Computed values

According to r2SCAN meta-GGA, NiTi(PO4)2 (space group C2/m) (element: Li) has a mean binding energy of Li in the voids of 2.37 eV, a mean voltage on filling with Li of 2.37 V, a swelling on filling with Li of 4.0 % and an energy above rivals once filled with Li of 78 meV per atom.
According to r2SCAN meta-GGA, the (112) surface of D023 TiAl3 (space group I4/mmm) has a work function of 4.27 eV.
At the DFT (PBEsol) level, the (110) KCa2Au4 surface (space group I4/mmm) shows a surface energy of 0.51 J/m2.
At the RPA, on RPBE's structures level, the (001) VRu3 surface (space group C2/m) (sites: 2) shows an adsorption energy of CO in the RPA of -1.21 eV.
At the r2SCAN meta-GGA level, the (001) MgTa2N4 surface (space group Cmcm) shows a surface energy of 1.47 J/m2.
According to r2SCAN meta-GGA, Pt4Cu (space group P-3m1) has a volume of 14.7 Å³/atom.
According to r²SCAN+rVV10, NaNdGa4Se8 (space group Fddd) has an elongation of the equilibrium shape of 1.12, a flatness of the equilibrium shape of 1.19, a share of the equilibrium shape on its main form of face of 48 %, a mean surface energy of the equilibrium shape of 0.55 J/m², a formation energy of a 5 nm particle of -0.964 eV per atom and a sphericity of the equilibrium shape of 0.92.
According to r2SCAN meta-GGA, NiIr3Si4 (space group R3) (NSP calculation) has a density of 12.12 g/cm³, a cohesive energy of 6.13 eV/atom and a states at Fermi level of 0.276 per eV per atom.
At the derived from HSE06, and from the study of self-trapping (r²SCAN, with the carrier's self-interaction removed), with any spin-orbit correction level, Cs2InAlF6 (space group Fm-3m) shows a calculated band gap, with any spin-orbit shift, less the depth of the self-trapped hole's level of 1.49 eV.
According to DFT-LDA, a neutral vacancy on the In sublattice in In2Ti4N3 (space group R-3m) has a change of the net moment by a vacancy of 0.00 μB.
According to r2SCAN meta-GGA, Ca13Bi3Se4I9 (space group R3) has a magnetic moment of 0.00 μB/atom.
At the r2SCAN meta-GGA level, TlSbO4 (space group P2_1/c) shows a formation energy of -1.24 eV/atom.
At the r2SCAN meta-GGA level, PbZrO3 (lead zirconate) (space group R3c) shows a volume of 14.6 Å³/atom. In experiments on PbZrO3 (Pbam), the volume is 14.25 Å³/atom (300 K, diffraction).
According to r²SCAN, against HSE06's band edges, a Fe-on-Co substitution in ScTaCo2Sb2 (space group I-42d) has a defect's acceptor level, above the valence-band top of 0.65 eV, a defect's deepest level, from the nearer band edge of 0.65 eV, a peak energy of the acceptor's emission of 0.75 eV and a defect's classical barrier to capture of 0.98 eV.
At the r2SCAN meta-GGA level, the (0001) Rb2B3C13 surface (space group P6/mmm) shows a surface energy of 0.38 J/m2.
According to r²SCAN+rVV10, CuTe2 (copper ditelluride) (space group P-3m1) has a volume of 23.2 Å³/atom.
At the HSE06 with spin-orbit coupling level, Li2Cu2SiTe3Se (space group Cm) shows an excess of the least direct gap over the band gap by HSE06 with spin-orbit coupling of 0.24 eV and a narrowing of HSE06's band gap by spin-orbit coupling of 0.13 eV.
At the r2SCAN meta-GGA level, the (110) Nb4Os4SnSb3 surface (space group P-43m) shows a surface energy of 2.04 J/m2.
According to r²SCAN+rVV10, W2Re3O2N8H5 (space group Cm) has a bulk modulus of 153 GPa.
At the r2SCAN meta-GGA level, interstitial H in Mg3Ga10As12 (space group P3m1) shows a binding energy of one added H atom of -0.87 eV, a volume that one added H atom takes up of -7.3 Å³ and a change of the cell's net moment with one H atom added of 0.00 μB.
At the r²SCANh level, Pb2La15Ga2Al13O48 (space group R3) shows a formation energy of -3.38 eV/atom.
According to r2SCAN meta-GGA, ScTa2N2 (space group R-3m) has a bulk modulus of 269 GPa.
At the r2SCAN meta-GGA level, Mn4SiSb2 (space group I4/mcm) shows a shear modulus of 37 GPa and a Young's modulus of 89 GPa.
According to HSE06 hybrid DFT, Tl2HfO3 (space group Pnma) has a calculated band gap of 1.93 eV.
According to HSEsol, Mg8InTe6Se3 (space group P1) has a formation energy of -1.02 eV/atom.
According to r2SCAN meta-GGA, Bi3Ni3O11 (space group Pn-3) has a bulk modulus of 176 GPa.
At the r2SCAN meta-GGA level, Y2AlGeSi (space group Imm2) shows a formation energy of -0.79 eV/atom.
At the r2SCAN meta-GGA level, CoIr2Pt2Al4 (space group I4/mmm) (remark: the magnetic order is undecided) shows a largest atomic moment of 0.83 μB, a magnetisation of 0.06 T, a size of the spin polarisation at Fermi level of 4 % and a lead of parallel spins over the best other order of -1.4 meV per magnetic atom.
At the r2SCAN meta-GGA level, FePtGa (space group P6_3/mmc) shows a shear modulus of 42 GPa and a Young's modulus of 116 GPa.
According to DFT-LDA, YGe3 (space group Cmcm) has a shear modulus of 61 GPa and a Young's modulus of 148 GPa.
At the r²SCAN0 level, PbPd7BrF15 (space group R3) shows a volume of 13.8 Å³/atom.
At the G0W0 from r²SCAN level, BeCN2 (space group I-42d) shows a calculated band gap by G0W0 of 7.26 eV.